We ran HISS on hexagonal AlMoTi6C4 (#187) and found that its density of states N(E) averaged over approximately EF ± 0.4 eV is 0.342 states/eV per atom.
When tetragonal NiAg2Sr2O2Se2 (#139) is calculated with GGA-PBEsol, the density of states N(E) averaged over approximately EF ± 0.2 eV is 0.497 states/eV per atom, the spin polarisation in the vicinity of the Fermi level is -55.43 %, the GH is 33.83 GPa, the Young's modulus (Voigt–Reuss–Hill average) is 88.20 GPa, the C11 is 127.7 GPa and the C12 is 91.49 GPa.
We ran GGA-PBEsol on cubic CuInYMg (#216) and found that its formation energy per atom is -0.3 eV/atom.
We ran HSE on cubic AlIn2AgF6 (#225) and found that its theoretical bandgap energy is 3.9 eV.
When cubic Cr4TaTi (#216) ((110) biaxial strain, ε = -1%) is calculated with GGA-PBEsol (remark: without LO-TO splitting), the highest-frequency Γ mode without LO–TO splitting is 437 1/cm.
We ran r²SCAN on orthorhombic VHf3Si2 (#65) and found that its atomic volume is 17 Å³/atom.
We ran BEEF-vdW on hexagonal ZnCdRb2Sb2 (#187) and found that its GH is 13.16 GPa, its Young's modulus (Voigt–Reuss–Hill average) is 32.46 GPa, its C11 is 54.66 GPa, its C12 is 20.57 GPa, its C13 is 6.26 GPa and its C33 is 25.54 GPa.
We ran GGA-PBEsol on monoclinic In2SrBa2O6 (#12) and found that its frequency of the lowest Γ-point optical mode (negative values denote imaginary frequencies) is -89.74 1/cm.
When orthorhombic Al2W (#63) is calculated with LAK, the atomic volume is 15 Å³/atom.
When Ag2AlIn (R3m) is calculated with GGA-PBEsol, the directionally averaged resistivity–mean free path product is 9.998 10⁻¹⁶ Ω m², the in-plane ρ0 × λ (⊥ c) is 9.503 10⁻¹⁶ Ω m², the ρλ product along [001] is 11.16 10⁻¹⁶ Ω m², the ν_VRH is 0.375, the polycrystalline longitudinal sound velocity is 3.753 km/s and the aggregate shear-wave velocity VS is 1.679 km/s.
We ran MGGAC on CdMg3TeSSe2 (Amm2) and found that its hole effective mass (harmonic mean over directions) is 0.475 m_e.
When monoclinic GeSi3C3Sn (#8) ((010) biaxial strain, ε = +0.5%) is calculated with SevenNet-0 (machine-learned potential), the total energy per atom referenced to zero strain is 0.479 meV atom⁻¹ and the average in-plane stress (σxx + σyy)/2 (tensile > 0) is 1.130 GPa.
We ran PBEsol on HSE06 bands+SOC on MgO (Fm-3m) (-1% uniaxial strain along [001]) and found that its μn (directional avg., T = 300 K) is 315.5 cm²/(V s), its longitudinal electron mobility (parallel to stress, 300 K) is 314.8 cm²/(V s) and its mean electron mobility transverse to the applied stress at 300 K is 315.9 cm²/(V s). As measured, unstrained MgO (Fm-3m) has an electron mobility of 10 cm²/(V s).
We ran GGA-PBEsol on Ga4AlSb5 (Imm2) (+4.5% shear strain between [001] and [010]) and found that its frequency of the lowest Γ-point optical mode (negative values denote imaginary frequencies) is 45.71 1/cm.
We ran LDA on orthorhombic ordered SnS1.5Se0.5 (#46) ((001) biaxial strain, ε = -3%) and found that its atomic volume is 22 Å³/atom.
When InAl4As2P3 (R3m) is calculated with HSE, the theoretical bandgap energy is 1.9 eV.
We ran HISS on orthorhombic CuNiRuTa (#47) ((001) biaxial strain, ε = -1.6%) and found that its theoretical bandgap energy is 0.0 eV.
When monoclinic MoWTaP3 (#8) is calculated with r²SCAN, the formation energy per atom is -0.7 eV/atom.
When GaBP2 (R3m) (+1.5% biaxial strain in the (10-10) plane) is calculated with LDA, the atomic volume is 16 Å³/atom.
When PdAu7 (Fm-3m) is calculated with TPSS, the atomic volume is 17 Å³/atom.
We ran GGA-PBEsol on trigonal ordered Ga0.5Al0.5N (#156) and found that its atomic volume is 11 Å³/atom.
When monoclinic ordered Al1.5Ga0.5O3 (#7) is calculated with r²SCAN, the atomic volume is 9 Å³/atom.
When tetragonal AlCsTe2 (#140) is calculated with LDA, the formation energy per atom is -0.8 eV/atom.
When tetragonal Zn2Ru2YC (#123) is calculated with SevenNet-0 (machine-learned potential) (remark: without LO-TO splitting), the highest-frequency Γ mode without LO–TO splitting is 383 1/cm.
We ran LDA on monoclinic GaAlCu2Se2Te2 (#5) and found that its hole effective mass (harmonic mean over directions) is 0.166 m_e, its GH is 29.86 GPa, its Young's modulus (Voigt–Reuss–Hill average) is 78.06 GPa, its highest zone-center phonon frequency of the computed cell is 331.5 1/cm, its ν_VRH is 0.307 and its polycrystalline longitudinal sound velocity is 4.379 km/s.
When tetragonal ordered AlAs0.8Sb0.2 (#119) (uniaxial [001] strain of -1%) is calculated with r²SCAN, the a-axis lattice constant is 4.102 Å, the lattice parameter c is 28.56 Å, the density ρ is 3.845 g/cm3, the average nearest-neighbor distance is 2.486 Å, the shortest Al–neighbor distance in the first coordination shell is 2.470 Å and the longest center-to-vertex distance in the Al coordination polyhedron is 2.614 Å.
When tetragonal ordered Au2Te0.5Se0.5 (#99) is calculated with vdW-DF3-opt1, the atomic volume is 25 Å³/atom.
We ran r²SCAN on trigonal RhCdTlI6 (#149) and found that its atomic volume is 40 Å³/atom.
When CuAlTe2 (Pm) (at 0.5 GPa) is calculated with PET-OMAD-S+D3(BJ) (machine-learned potential) (remark: doubtful; without LO-TO splitting), the highest-frequency Γ mode without LO–TO splitting is 362 1/cm.
We ran GGA-PBEsol on tetragonal InCdRh2 (#123) (remark: without LO-TO splitting) and found that its highest-frequency Γ mode without LO–TO splitting is 196 1/cm.
We ran HSE on BS (P-3m1) and found that its theoretical bandgap energy is 3.0 eV. In the lab, BS (rhombohedral layered r-BS, R-3m) shows a band gap of 3.1 eV (powder, 300 K, UV-visible absorption spectroscopy).
We ran HSE on cubic HfZn6O8 (#225) and found that its theoretical bandgap energy is 3.0 eV.